crystal	symmetry	system	experiment	theory	remark	result
In2SSe2	R-3m	-	-	rVV10	-	enthalpy of formation -0.51 eV per atom
InGa6P7	R3m	at 2 GPa	-	HISS	-	theoretical minimum direct band gap 2.424 eV
ordered Cd0.2Zn0.8Se0.4Te0.6	R3m	-	-	rMS-RPBEl	-	theoretical minimum direct band gap 0.846 eV
ordered Sc0.5Ga0.25Al0.25N	I-4	-	-	PBEsol on HSE06 bands with spin–orbit coupling	-	one-third of the trace of the electron mobility tensor at 300 K 93.54 cm2/V·s; μe in the basal plane at 300 K 94.64 cm2/V·s; electron mobility along the c axis at 300 K 91.36 cm2/V·s; 300 K electron mobility averaged within the strain plane 94.64 cm2/V·s; μn (300 K, normal to strain plane) 91.36 cm2/V·s
Ca4SeSF4	Cmmm	-	-	WC	-	Γ-point frequency of the computational cell's topmost phonon branch 408.5 cm^-1
InAlPSb	Pmm2	at 6 GPa	-	DFT (r2SCAN)	-	longest Sb–neighbour distance in the first coordination sphere 2.703 Å; (V − V0)/V0 -7.811 %
Mg2AuInSe4	Cm	-	-	WC	-	enthalpy of formation -0.71 eV per atom
Zr2TiC3	I4/mmm	-	-	HISS	-	theoretical Eg 0.00 eV
CaBi2HfO6	R3	-	-	BEEF-vdW	doubtful	hole effective mass (harmonic mean over directions) 2.879 m_0
L12 TaRh3	-	-	volume = 14.38 Å³/atom (diffraction)	r²SCAN+SOC	-	average volume per atom 14.5 Å³ per atom
Al2Pd3Zn	P4/mmm	-	-	DFT (r2SCAN)	-	density ρ 8.601 g/cm³; avg. NN distance rNN 2.618 Å; unit cell dimension a 3.044 Å; c lattice constant 9.138 Å; average of the 14 shortest interatomic distances from the Al site 2.806 Å
CaHfPt2Al	I-4m2	-	-	PET-OMAD-S (machine-learned potential)	-	elastic stiffness c44 25.34 GPa; Hill-averaged Poisson ratio 0.394
Al2PSb	Pmc21	+1% biaxial strain in the (001) plane, other dimensions held	-	PBE0	-	theoretical Eg 2.09 eV
SrAlPdGe2	I-4m2	-	-	DFT (PBEsol)	-	lowest optical-branch frequency at the BZ center (negative for an imaginary mode) -26.42 cm^-1
LaCu2BiO2S2	P4mm	-	-	DFT (r2SCAN)	-	elastic stiffness c33 110.5 GPa; elastic stiffness c44 26.61 GPa; Hill-averaged Poisson ratio 0.320; longitudinal wave velocity of the polycrystalline aggregate 4.364 km/s; polycrystalline transverse sound velocity 2.247 km/s; Debye temperature (elastic) 294.2 K
Rb2AgBr3Cl	Amm2	-	-	DFT (PBEsol)	without LO-TO splitting	highest phonon wavenumber at q = 0 (without LO–TO splitting) 244 cm^-1
Li2LaAlO4	I-42m	-	-	r²SCAN+D3(BJ)-ATM	-	lowest optical-branch frequency at the BZ center (negative for an imaginary mode) 185.2 cm^-1; mean electronic dielectric constant ε∞ 3.543; directionally averaged long-wavelength refractive index 1.882; birefringence Δn (ne − no) 0.039
ordered AlOI0.75Br0.25	Cm	-	-	r²SCAN+D3(BJ)	-	theoretical Eg 2.16 eV
silicon(IV) oxide	P21/c	+1.5% (100) biaxial strain	-	DFT (PBEsol)	-	total energy per atom referenced to zero strain -0.404 meV per atom; average in-plane stress (tensile positive) 0.666 GPa
BaGaAlS4	P4/nbm	-	-	PET-MAD-S 1.6 (machine-learned potential)	-	shear modulus (VRH average) 19.62 GPa; Young's modulus (Voigt–Reuss–Hill average) 49.36 GPa; elastic stiffness c11 57.87 GPa; elastic stiffness c12 18.12 GPa; elastic stiffness c13 15.97 GPa; elastic stiffness c33 96.59 GPa
GaAl6Sb7	R3m	-	-	M06-2X	-	theoretical minimum direct band gap 3.543 eV
Mg2AuGaSe4	I-42m	at 2 GPa	-	hybrid DFT (HSE06)	-	lowest optical-branch frequency at the BZ center (negative for an imaginary mode) 19.02 cm^-1
ZrTiAs2O	C2/m	-	-	DFT (r2SCAN)	-	density ρ 5.480 g/cm³; avg. NN distance rNN 2.224 Å; unit cell dimension a 11.34 Å; cell parameter along the b axis 5.274 Å; c lattice constant 7.152 Å; angle between the a and c axes of the conventional cell 120.2 degrees
Ti4CrC4	I4/m	-	-	optB88-vdW	doubtful: it includes the strain energy of another functional's geometry	enthalpy of formation -0.76 eV per atom
CaSnF6	P312	-	-	RPA@r²SCAN	-	enthalpy of formation -3.23 eV per atom
Sr2Mg2PdPtSi4	C222	+0.75% (100) biaxial strain	-	DFT (PBEsol)	-	average volume per atom 19.3 Å³ per atom
TiFeCoGa	F-43m	-	-	DFT (LDA)	-	enthalpy of formation -0.58 eV per atom
Sc2RuIn	P4/mmm	at 1.5 GPa	Sc2RuIn (P4/mmm) at ambient pressure: volume = 19.23 Å³/atom (293 K, diffraction)	MS-B86bl	-	average volume per atom 19.3 Å³ per atom
TiCo4Al3	I4/mmm	-	-	DFT (PBEsol)	-	polycrystalline transverse sound velocity 3.592 km/s; Debye temperature (elastic) 528.4 K
MoGaOI4	C2	-	-	LC-ωPBE	-	theoretical Eg 3.89 eV
ordered Mg0.8Zn0.2S0.6Se0.4	R3m	+1% (0001) biaxial strain	-	optPBE-vdW	-	total energy per atom referenced to zero strain 1.440 meV per atom; average in-plane stress (tensile positive) 1.018 GPa
YAlN2	P2/m	-	-	r²SCAN-L	-	hole effective mass (harmonic mean over directions) 0.430 m_0